Calculated properties

When fcc Ag (111) covered by rhombohedral Bi3Se4 (0001) is calculated with r2SCAN+rVV10, the work of separation is 0.791 J/m², the shortest distance across is 2.65 Å and the contact potential is 0.261 eV.
Experimentally, Fe2VSi (Fm-3m) has a volume of 11.15 Å³/atom (diffraction). When L21 Fe2VSi is calculated with r2SCAN, the volume is 11.2 Å³ per atom.